Computed values

We ran r2SCAN+rVV10 on CuAuClI (Pmm2) and found that its computed E_gap is 0.44 eV. When dicalcium nitride (Ca2N) (R-3m, no. 166) (at 3 GPa) is calculated with DFT (PBE), the computed E_gap is 0.00 eV. When MgSnO2 (Imma, no. 74) (at 8 GPa) is calculated with HSE06@PBE, the computed E_gap is 1.32 eV. We ran r2SCAN+rVV10 on NbPF (P-6m2) and found that its computed E_gap is 0.00 eV. We ran HSE06@PBE on MgZn4SnO6 (P3m1, no. 156) and found that its computed E_gap is 0.62 eV. When InAlSb2 (P3m1) (-1.2% biaxial strain in the (0001) plane) is calculated with HSE06 hybrid DFT, the computed E_gap is 0.79 eV. When ordered W0.5Mo0.5Te2 (P-6m2, no. 187) (-1.5% biaxial strain in the (0001) plane) is calculated with HSE06@PBE, the computed E_gap is 1.06 eV. We ran vdW-DF-cx on moncheite (platinum ditelluride) and found that its computed E_gap is 0.00 eV. When PtTe2 (1T monolayer, P-3m1) is measured, the band gap is 0.51 eV (monolayer, film, scanning tunneling spectroscopy).